First-principles data

- triclinic Bi₂O₂(C₄O₄) in No. 2: r²SCAN+rVV10 average volume per atom 13.8 Å³ per atom
- Pd2Be11 in R3m: r2SCAN average volume per atom 8.9 Å³ per atom
- HoCuS2 in P3m1: r²SCAN+rVV10 average volume per atom 19.7 Å³ per atom; vs experimental value: HoCuS2 (Pnma): volume = 20.76 Å³/atom (diffraction)
- KIO3 in Pc: r2SCAN average volume per atom 17.8 Å³ per atom; vs experimental value: KIO3 (P1): volume = 17.76 Å³/atom (diffraction)